Q: What does DFT-HSE06 give for aluminum orthotantalate (AlTaO₄) (Pnc2)?
A: The calculated minimum direct band gap is 5.461 eV.

Q: What does PET-OMat-S (machine-learned potential) give for YAgTe₂ (P4̄2₁m)?
A: The volume per atom is 29.9 Å³/atom.

Task: estimate the DFT-PBE result for Ca2TiGeN4 (I-4) (-1% biaxial strain in the (001) plane).
Answer: effective mass of electrons 0.90 m_e

Task: estimate the DFT (LDA) result for a sheet of PtSSe (+1.5% biaxial strain in its plane).
Answer: E_vac − E_VBM 6.08 eV

Task: estimate the DFT-PBE result for Ca₂AuGe (Amm2).
Answer: volume per atom 25.7 Å³/atom

Q: What does WC give for IrCu₂ (P3̄m1)?
A: The electronic DOS in a window of about ±0.2 eV centered on the Fermi energy is 0.701 states/eV per atom and the average Fermi velocity is 4.212 10⁵ m/s.

In experiments on unstrained ZrSiO4 (zircon, tetragonal, I41/amd), the highest zone-centre phonon is 1008 cm⁻¹ (Raman spectroscopy).
Task: estimate the DFT-r2SCAN result for zircon-type ZrSiO₄ (-1.5% uniaxial strain along [110]) (remark: without LO-TO splitting).
Answer: highest phonon wavenumber at q = 0 (without LO–TO splitting) 1015 cm⁻¹

Q: What does DFT-r2SCAN give for NbV₄Si₃ (I4/mcm) (+2.4% biaxial strain in the (001) plane)?
A: The electronic DOS in a window of about ±0.4 eV centered on the Fermi energy is 0.708 states/eV per atom and the ⟨σ_∥⟩ (tension positive) is 9.917 GPa.

Q: What does DFT-PBEsol give for Mn₅S₈ (C2/m)?
A: The volume per atom is 14.6 Å³/atom.

Task: estimate the PBE+D3(BJ) result for a sheet of GaSb (remark: doubtful).
Answer: work function φ 4.90 eV

Task: estimate the GW (G₀W₀@PBE) result for titanium orthosilicate (TiSiO₄) (Cmmm).
Answer: calculated bandgap energy 2.71 eV

Task: estimate the revPBE+D3 result for wurtzite zinc monoxide (P6₃mc).
Answer: wavenumber of the lowest-lying optical phonon at the Brillouin zone centre (negative if imaginary) 98.85 cm⁻¹

Q: What does DFT-PBEsol give for LiBeAs (P4/nmm) (+2% uniaxial strain along [100], other dimensions held)?
A: The calculated bandgap energy is 0.78 eV.

Q: What does DFT-r2SCAN give for cubic titanium(IV) carbide (+3% biaxial strain in the (111) plane) (remark: without LO-TO splitting)?
A: The highest phonon wavenumber at q = 0 (without LO–TO splitting) is 476 cm⁻¹.

Q: What does DFT-PBE give for MgZn5S4Te2 (P3m1) (+4.5% biaxial strain in the (0001) plane)?
A: The calculated minimum direct band gap is 0.507 eV.

Q: What does PET-OMAD-S (machine-learned potential) give for sigma-phase Ta₂Al (at 7.5 GPa)?
A: The volume per atom is 16.0 Å³/atom.

Task: estimate the DFT-PBEsol result for Sc3SbSeTe5 (Cm).
Answer: mass density 5.639 g/cm^3, average nearest-neighbor distance 2.821 Å, a 20.07 Å, lattice constant b 4.067 Å, unit-cell edge length c 7.071 Å and conventional unit-cell parameter β 96.60 degrees

Q: What does revTPSS give for PdFe₂Co (P6̄m2)?
A: The electronic DOS in a window of about ±0.2 eV centered on the Fermi energy is 1.258 states/eV per atom, the average Fermi velocity is 2.309 10⁵ m/s, the spin polarization near the Fermi level is -75.53 % and the maximum local spin moment is 2.788 Bohr magnetons.

Measurements on unstrained NiO (Fm-3m) find a volume of 9.11 Å³/atom (diffraction).
Q: What does DFT-PBEsol give for NiO (R-3m) (+1.2% biaxial strain in the (11-20) plane)?
A: The volume per atom is 8.8 Å³/atom.

Q: What does LDA+U give for Sn₂ZrTiO₆ (P4mm) (remark: doubtful: it relaxed to a cell whose proportions differ from the given one's by over 8%)?
A: The directionally averaged hole effective mass (harmonic mean) is 0.456 m_e.

Q: What does PW91 give for NaGdGa₆ (P4/mmm) (-3% biaxial strain in the (110) plane)?
A: The net magnetic moment μ is 0.88 μ_B/atom.

Q: What does optB88-vdW give for K₂HI (P4/mmm) (at 1 GPa)?
A: The calculated minimum direct band gap is 3.022 eV.

As measured, unstrained TiAg (tP4, P4/nmm) has a = 4.11 Å.
Task: estimate the DFT-PBEsol result for B11 TiAg (P4/nmm) (+1.5% uniaxial strain along [001]).
Answer: a 2.860 Å, unit-cell edge length c 8.160 Å, mass density 7.750 g/cm^3, average nearest-neighbor distance 2.816 Å, shortest Ti–X distance (X in the first shell) 2.772 Å and d_max from Ti to its first coordination shell 2.910 Å

Task: estimate the MACE-MPA-0 (machine-learned potential) result for SbO2Br (P4/mmm).
Answer: wavenumber of the lowest-lying optical phonon at the Brillouin zone centre (negative if imaginary) -123.9 cm⁻¹

Q: What does SevenNet-l3i5 (machine-learned potential) give for WVS3Te (P3m1) (remark: doubtful: it includes the strain energy of another functional's geometry)?
A: The heat of formation is -0.59 eV/atom.

Q: What does DFT-PBEsol give for Cs₂LiGaH₄F₂ (C2/m) (-2% uniaxial strain along [001]) (remark: doubtful)?
A: The directionally averaged hole effective mass (harmonic mean) is 0.831 m_e.

Q: What does mBJ give for Mg4ZnCdO6 (Pm) (+0.5% biaxial strain in the (001) plane)?
A: The effective mass of electrons is 0.39 m_e.

Q: What does DFT-PBE give for Ba₄PbHf₅O₁₅ (P4/mmm) (on the lattice of Ba4PbTi5O15)?
A: The calculated minimum direct band gap is 3.942 eV.

Q: What does DFT-r2SCAN give for a sheet of TiPtSe₂Te₂ (remark: doubtful)?
A: The work function φ is 4.41 eV.

Task: estimate the DFT-r2SCAN result for LaLuSc2O6 (Pm) (remark: doubtful).
Answer: directionally averaged hole effective mass (harmonic mean) 1.459 m_e

Q: What does DFT-HSE06 give for SnGeSi₄ (P3m1) (remark: doubtful: the step to a band edge, which was taken from another method's bands, may not hold here)?
A: The calculated bandgap energy is 0.76 eV.

Measurements on unstrained LaAlO3 (perovskite, R-3c) find a band gap of 5.6 eV.
Task: estimate the HSE06@PBE result for cubic perovskite lanthanum aluminium oxide (-2.25% biaxial strain in the (001) plane).
Answer: calculated minimum direct band gap 5.027 eV